DFT results

We ran r2SCAN meta-GGA on the hexagonal Sn5Ti6 (10-11) surface (No. 194) and found that its adsorption energy of H by r2SCAN is -0.95 eV. When interstitial N in PbS (Cmcm) is calculated with the study of a defect (r²SCAN+rVV10, against HSE06's band edges), the defect's formation energy in mid-gap, under the growth that favours it is 3.11 eV and the interstitial's formation energy in mid-gap, from its element is 2.08 eV. We ran r²SCAN+rVV10 on rhombohedral ZnSbO3 (No. 146) and found that its shear modulus is 40 GPa and its Young's modulus is 108 GPa. We ran RPBE on BaAu5Ga3 (Cmcm) and found that its adsorption energy of H by RPBE is 0.012 eV, its adsorption energy of CO by RPBE is -0.19 eV and its adsorption energy of H less that of CO by RPBE is 0.20 eV. We ran r²SCAN+rVV10 on Hg2Sb2O7 pyrochlore and found that its density is 9.03 g/cm³, its energy above competing phases is -70 meV/atom and its cohesive energy is 3.71 eV/atom. When ilmenite CdSnO3 (R-3) (pH: 7) is calculated with a Pourbaix diagram (r²SCAN, with tabulated energies of ions and oxides), the driving force to decompose in water at pH 7 and 1.23 V is 0.06 eV per atom, the share of its atoms other than O and H that dissolve or leave as gas at pH 7 and 1.23 V is 50 % and the volume of the solids with oxygen that it turns into at pH 7 and 1.23 V, over its own is 0.6. We ran r2SCAN meta-GGA on the (310) surface of Zr2Pt (I4/mcm) and found that its surface energy is 1.91 J/m². When Mg2ZnP2 (P3m1) is calculated with r²SCAN+rVV10, the shear modulus is 37 GPa and the Young's modulus is 94 GPa. When the cubic Be2Cu (110) surface (No. 227) (slab: large) is calculated with r2SCAN meta-GGA, the adsorption energy of OH by r2SCAN is -1.72 eV, the adsorption energy of OOH by r2SCAN is 2.03 eV and the adsorption energy of OH less that of OOH by r2SCAN is -3.744 eV. When the orthorhombic CuCo2Ge2 (010) surface (No. 51) is calculated with r2SCAN meta-GGA, the adsorption energy of H2O by r2SCAN is -0.55 eV, the adsorption energy of NH3 by r2SCAN is -0.93 eV and the adsorption energy of H2O less that of NH3 by r2SCAN is 0.376 eV. When the (110) surface of TbDy2Pd (Pnma) is calculated with r2SCAN meta-GGA, the work function is 3.38 eV. When the hexagonal Ag3Pd2Sr (21-31) surface (No. 191) is calculated with r2SCAN meta-GGA, the work function is 3.78 eV.